First-principles data

Crystal & Symmetry & System & Theory & Remark & Result & measured \\
\hline
LaTi$_{2}$Mn$_{3}$ & P4/mmm, No. 123 & - & MACE-MPA-0 (machine-learned potential) & - & formation energy 0.03 eV/atom & - \\
CoZnSi & P2$_{1}$/m, No. 11 & - & r2SCAN & - & bulk modulus 130 GPa & - \\
2H-CuAlO$_{2}$ & - & - & PBEsol & doubtful & hole mass (harmonic mean over directions) 4.765 m_e & CuAlO2 (delafossite 3R, R-3m): hole mass = 0.9 m_e (single crystal, in the basal plane, 300 K, ARPES) \\
Hf$_{2}$GeN & P6$_{3}$/mmc, No. 194 & - & SevenNet-l3i5 (machine-learned potential) & - & bulk modulus 179 GPa & - \\
GaAl$_{2}$P$_{2}$Sb & I$\bar{4}$m2, No. 119 & biaxially strained by +2% in the (001) plane & DD-r2SCANH & - & computed band gap 1.69 eV & - \\
Mg$_{3}$O$_{2}$Se & Immm, No. 71 & - & r2SCAN+D3(BJ) & without LO-TO splitting & highest zone-center phonon 445 cm-1 & - \\
SrYPb4 & I-4m2 & - & optB88-vdW & doubtful: it relaxed to a cell whose proportions differ from the given one's by over 8%; without LO-TO splitting & highest zone-center phonon 105 cm-1 & - \\
RbLiSO$_{4}$ & F$\bar{4}$3m, No. 216 & - & PBEsol & - & computed smallest direct gap 5.058 eV & - \\
Ag2ZnGa & I-4m2 & - & r2SCAN+D3(BJ) & - & density of states within about 0.2 eV of the Fermi level 0.292 states/eV per atom; mean Fermi velocity 9.464 10⁵ m/s & - \\
CdSiPBi & I2$_{1}$2$_{1}$2$_{1}$, No. 24 & - & PET-OMat-S (machine-learned potential) & - & bulk modulus 47 GPa & - \\
α-quartz SiO2 & P3221 & - & LDA & - & volume 12.2 Å³/atom & volume = 12.58 Å³/atom (diffraction) \\
Te$_{4}$As$_{3}$PI$_{4}$ & P3m1, No. 156 & +1.6% uniaxial strain parallel to [1$\bar{1}$00] & rVV10 & - & energy relative to the unstrained cell 1.232 meV/atom; uniaxial stress, positive in tension 0.774 GPa & - \\
SiBr$_{3}$ & R$\bar{3}$, No. 148 & - & r2SCAN & - & computed smallest direct gap 4.564 eV & - \\
B2 NiMn & Pm$\bar{3}$m, No. 221 & under uniaxial strain of +4.5% in the [111] direction, other dimensions fixed & r2SCAN & - & mean distance to the nearest neighbour 2.544 Å; shortest distance from Mn to its first shell of neighbours 2.544 Å; longest distance from Mn to its first shell of neighbours 2.645 Å & - \\
ZnAl2S4 & R-3m & - & r2SCAN+rVV10 & doubtful: it includes the strain energy of another functional's geometry & formation energy -1.16 eV/atom & - \\
Zr$_{2}$N$_{2}$Te & P6$_{3}$/mmc, No. 194 & biaxially strained by -2% in the (0001) plane & PBEsol & - & density of states within about 0.2 eV of the Fermi level 0.123 states/eV per atom; energy relative to the unstrained cell 13.23 meV/atom; mean in-plane stress, positive in tension -6.785 GPa & - \\